Calculated properties

YGa₂AlAs₄ (space group Pm, No. 6) by MACE-MPA-0 (machine-learned potential) => heat of formation -0.47 eV/atom
RhSn (space group P2₁3, No. 198), ε = +1% along [110], all other strain components zero by r2SCAN meta-GGA => E(ε) − E(0) 1.135 meV per atom, axial stress under uniaxial loading (tensile positive) 2.342 GPa
HfSnSiGeO₈ (space group Imm2, No. 44) by SevenNet-0 (machine-learned potential) => volume 10.7 Å³/atom
Sn₂Si₂SO₇ (space group Cm, No. 8) by PBE0@PBE => calculated lowest direct bandgap 3.011 eV
NbMoPt2 (space group Pmm2) by MACE-MPA-0 (machine-learned potential) => heat of formation -0.48 eV/atom
rock-salt ZnO (space group Fm-3m) by PBE+D3 => CBM effective mass 0.18 m_0 [experimental value: ZnO (P63mc): electron mass = 0.24 mₑ]
thallium tetrafluoroaluminate (space group P4/mmm, No. 123) by GGA-PBEsol => density ρ 6.075 g/cm3, average nearest-neighbor distance 1.987 Å, cell length a 3.646 Å, length of lattice vector c 6.319 Å, shortest Tl nearest-neighbor distance 2.922 Å [experimental value: density = 6.09 g/cm³ (tetragonal), a = 3.62, c = 6.38 Å (H0_8)]
ordered Sn₀.₅Ge₀.₅Te (space group Cm, No. 8) by PET-MAD-S 1.6 (machine-learned potential) => heat of formation -0.15 eV/atom
molybdenum disulfide, two-dimensional structure, +1.6% in-plane uniaxial strain perpendicular to the shortest lattice vector by GGA-PBEsol => valence band maximum below the vacuum level 5.97 eV
willemite-II Si3N4 (space group I-43d) by MS2 => total-energy difference E − E_P63/m 92.53 meV per atom
CaFe₃Ru₄O₁₂ (space group Im-3, No. 204) by r2SCAN meta-GGA => calculated gap between occupied and unoccupied bands at the sampled k-points (may overestimate the band gap, reported as 0 below 0.1 eV) 0.00 eV
FeCoB2 (space group Pmn21) by MACE-MPA-0 (machine-learned potential) => volume 7.7 Å³/atom
RuAl₂ (space group I4/mmm, No. 139) by MACE-MPA-0 (machine-learned potential) => polycrystalline shear modulus in the Voigt-Reuss-Hill approximation 113.5 GPa, VRH Young's modulus 280.1 GPa, stiffness matrix element C11 273.3 GPa, stiffness matrix element C12 127.4 GPa, stiffness matrix element C13 113.2 GPa, stiffness matrix element C33 322.1 GPa
BaHg₂Si₂Se₇ (space group Pc, No. 7), +3% (001) biaxial strain by GGA-PBEsol => calculated lowest direct bandgap 1.026 eV
KTiSn₂O₆ (space group Amm2, No. 38) by GGA-PBEsol => density ρ 3.607 g/cm3, average nearest-neighbor distance 2.004 Å, cell length a 7.286 Å, b lattice parameter 5.833 Å, length of lattice vector c 9.108 Å, average Sn-site bond length (6 nearest neighbors) 2.505 Å
L12 Fe₃Pt (space group Pm-3m, No. 221) by GGA-PBE => D(E) averaged from about 0.2 eV below to about 0.2 eV above EF 1.131 states/eV per atom, spin polarisation near the Fermi level -38.03 %, max. atomic spin moment ms 2.556 Bohr magnetons [experimental value: ordered moment = 2.7 μB (for Fe)]
Zn2SnGeO6 (space group R3), at 12 GPa by GGA-PBE => cell length a 5.130 Å, length of lattice vector c 13.60 Å, density ρ 6.721 g/cm3, average nearest-neighbor distance 1.939 Å, shortest O–X distance (X in the first shell) 1.880 Å, longest center-to-vertex distance in the O coordination polyhedron 2.223 Å
rubidium tetrafluoroaluminate (space group P4/mbm, No. 127) by PW91 => calculated lowest direct bandgap 7.471 eV
AlB₃P₄ (space group Amm2, No. 38) by HSE06 hybrid DFT => calculated band gap 1.07 eV
Pd₃In₂CuSn₂ (space group Pmm2, No. 25), cell parameters taken from Pd₃Ag₂CuSn₂ by GGA-PBEsol => D(E) averaged from about 0.2 eV below to about 0.2 eV above EF 0.276 states/eV per atom
indium(III) telluride (space group Imm2, No. 44) by HSEsol => calculated lowest direct bandgap 0.744 eV [experimental value: In2Te3 (F-43m): smallest direct gap = 1.14 eV (298 K)]
ordered W₀.₅Mo₀.₅Te₂ (space group P-3m1, No. 164), +1.6% (0001) biaxial strain by GGA-PBEsol (remark: doubtful) => CBM effective mass 0.78 m_0
ordered Sc₀.₅Ga₀.₅N (space group P3m1, No. 156), cell parameters taken from ScAlN₂ by GGA-PBE => calculated band gap 2.28 eV
NaTaN2 (space group R-3m), +1.5% biaxial strain in the (0001) plane by DFT-LDA => volume 11.7 Å³/atom
SnGeBi₄Se₈, two-dimensional structure, in-plane εxx = εyy = -1.2% by r2SCAN meta-GGA (remark: doubtful) => valence band maximum below the vacuum level 5.80 eV
CaCr₃O₇ (space group Pmmn, No. 59) by r2SCAN meta-GGA => max. atomic spin moment ms 2.230 Bohr magnetons
SnSi₅C₆ (space group P3m1, No. 156), [1-100] axis strained uniaxially by -2% by GFN1-xTB (tight binding) => CBM effective mass 0.71 m_0
Cd₂AsBr (space group P3m1, No. 156) by PBE+D3(BJ) => heat of formation -0.21 eV/atom
Mg₂HfZrSi₂ (space group P-3m1, No. 164) by SevenNet-l3i5 (machine-learned potential) => stiffness matrix element C44 45.18 GPa
Li2PdSe2 (space group Immm) by DFT-LDA (remark: doubtful: the gap is so narrow that the bands may be inverted) => hole eff. mass (directional harmonic avg.) 1.184 m_0
CuBiO₃ (space group R-3c, No. 167) by GGA-PBE => heat of formation -0.70 eV/atom
VFeBi (space group F-43m, No. 216) by GGA-PBEsol (remark: without LO-TO splitting) => maximum zone-center phonon frequency (no LO-TO splitting) 256 cm^-1